Simulation summary

At the HSE06 hybrid DFT level, S substituting for Ge (5-fold site) in Ru2Ge3 (space group P-4c2) (1 in 24) (remark: doubtful: it includes the strain energy of another functional's geometry) shows a substitution energy E_sub of 2.1 eV.
At the DFT (PBEsol) level, a C atom occupying a N lattice site (C_N) in Ta3Zn2N (space group P4132) (1 out of 4) shows a substitution energy E_sub of 1.6 eV.
According to optB88-vdW, a Pb atom occupying an Al lattice site (Pb_Al) (site 2 of 5) in La2AuAl7 (space group P4mm) (1 out of 28) has a density of electronic states g(E) within roughly 0.4 eV on either side of the Fermi level of 0.426 states/eV per atom.
According to DFT (PBEsol), KCd2F5 (space group Immm) has a Voigt–Reuss–Hill shear modulus of 21.53 GPa, a Hill-averaged Young's modulus of 57.61 GPa, a Poisson's ratio (Hill) of 0.338, a polycrystalline P-wave velocity of 4.147 km s⁻¹ and an isotropic aggregate V_S of 2.052 km s⁻¹.
According to PBEsol+D3(BJ), In2Ga4PSb5 (space group P3m1) has a formation energy from the elements of 0.0 eV/atom.
According to rSCAN, a neutral vacant In site (Va_In) in In2AsBi (space group P-4m2) (vs. pure elements, 32 atoms/cell) (remark: doubtful: it includes the strain energy of another functional's geometry) has a defect formation enthalpy ΔH_f of 2.1 eV.
According to r2SCAN meta-GGA, F substituting for C in Ti3TaC2 (space group P63/mmc) (1 in 16) has a density of electronic states g(E) within roughly 0.4 eV on either side of the Fermi level of 0.605 states/eV per atom.
At the r2SCAN meta-GGA level, the (001) surface plane of ZrTiN (space group C2/m) (slab thickness = 4.9 Å) shows an average nearest-neighbour interatomic distance of 2.137 Å, a distance between the top and bottom atomic planes of the slab of 2.658 Å and a minimum atomic pair distance r_min of 2.113 Å.
According to HSE12, the (11-20) surface plane of Sr2TeBr2 (space group P-3m1) (slab thickness = 9.5 Å) has a calculated band gap of 3.8 eV.
According to DFT (PBEsol), a neutral vacant vanadium site (Va_V) (site 2 of 2) in V4Mo3 (space group R-3m) (V-rich environment, 28 atoms per supercell) has a defect formation enthalpy ΔH_f of 3.6 eV.
According to DFT (PBEsol), Y3Ag2Ga (space group C2/m) has a calculated band gap of 0.0 eV.
At the r2SCAN meta-GGA level, MgYTl (space group P-62m) shows a calculated band gap of 0.0 eV.
At the DFT (PBEsol) level, an Y atom occupying a Gd lattice site (Y_Gd) in GdCoC (space group P42/mmc) (25% Y doping) shows an a-axis lattice constant of 3.583 Å, a unit-cell edge length c of 6.944 Å, an average distance from the dopant site to its 4 nearest neighbors of 2.483 Å and a change in average atomic volume of -0.478 %.
At the vdW-DF2 level, V substituting for Hf in CaY2HfAs4 (space group P2/m) (1 in 4) (remark: doubtful: it includes the strain energy of another functional's geometry) shows a substitution energy E_sub of 2.2 eV.
At the HSE03 level, La2Rh3Zn (space group R-3m) shows a density of electronic states g(E) within roughly 0.4 eV on either side of the Fermi level of 0.386 states/eV per atom.
According to HISS, the (010) surface plane of GaAlAsSb (space group Pmm2) (slab thickness = 10.5 Å) has a conduction band minimum below the vacuum level of 4.1 eV.
According to rev-vdW-DF2, the (100) surface of YBiSe (space group P4/nmm) (10.6 Å film) (remark: doubtful) has a density of electronic states g(E) within roughly 0.2 eV on either side of the Fermi level of 0.390 states/eV per atom.
According to HSE12s, Mg3Rh3In (space group R-3m) has a C33 of 177.0 GPa, a C44 of 66.86 GPa and a Poisson's ratio (Hill) of 0.261.
According to WC, Zn5Te3Se2 (space group C2) has an electron effective mass of 0.09 m_e.
At the DFT-LDA level, the (100) surface plane of BaZn3Ga (space group I4mm) (slab thickness = 6.7 Å) shows an electron work function of 3.5 eV.
According to DFT (PBEsol), the (10-10) surface plane of Y3AgAl3Ge2 (space group P-62m) (slab thickness = 6.0 Å) has an E_surf of 1.3 J/m^2.
At the DFT-LDA level, a neutral V vacancy in VNiP (space group P-62m) (27-atom cell, from the pure elements) (remark: doubtful: it includes the strain energy of another functional's geometry) shows a defect formation enthalpy ΔH_f of 1.5 eV.
According to DFT-LDA, the (110) surface plane of m-lanthanum niobate (slab thickness = 14.6 Å) has a calculated minimum direct energy gap of 4.082 eV. Measurements on bulk LaNbO4 (monoclinic fergusonite, C2/c) find a band gap of 4.35 eV (powder, UV-vis diffuse reflectance).
According to N12, an Ir atom occupying a Cu lattice site (Ir_Cu) (site 2 of 2) in famatinite-type Cu3AsSe4 (1 out of 12) has a substitution energy E_sub of 1.1 eV.
At the HSE06 hybrid DFT level, Sr3Au9Ag2 (space group C2/m) shows a density of electronic states g(E) within roughly 0.4 eV on either side of the Fermi level of 0.237 states/eV per atom.
At the DFT (PBEsol) level, the (100) surface of BaIrPdIn2 (space group P4/nmm) (9.3 Å film) shows an E_surf of 0.9 J/m^2.
At the DFT (PBEsol) level, Fe8Si7Ge (space group R3) shows a compression modulus of 233 GPa.
According to DFT (PBEsol), a neutral Br-on-Pb antisite in BaPbHgO2Br2 (space group Cm) (28-atom cell) has a net magnetic moment of the simulation cell (spin only) of 1 Bohr magnetons and a highest spin magnetic moment among all atomic sites of 0.363 Bohr magnetons.
At the DFT (PBEsol) level, Rh5Co8Ni3 (space group P3m1) shows a density of electronic states g(E) within roughly 0.4 eV on either side of the Fermi level of 1.177 states/eV per atom, a spin polarization near E_F of -28.21 %, a Voigt–Reuss–Hill shear modulus of 117.6 GPa, a Hill-averaged Young's modulus of 304.8 GPa, a C11 of 434.6 GPa and a C12 of 177.9 GPa.
According to DFT (PBEsol), the (100) surface of Cs2CuMnCl6 (space group I4/mmm) (3.6 Å film) has an E_surf of 0.2 J/m^2.
According to HSE06 hybrid DFT, the (001) surface of BaTiO3 (space group C2/c) (11.9 Å film) has an ionization energy of 6.5 eV.
At the r2SCAN meta-GGA level, Sc2Pd2Sn (space group P4/mbm) shows a compression modulus of 112 GPa.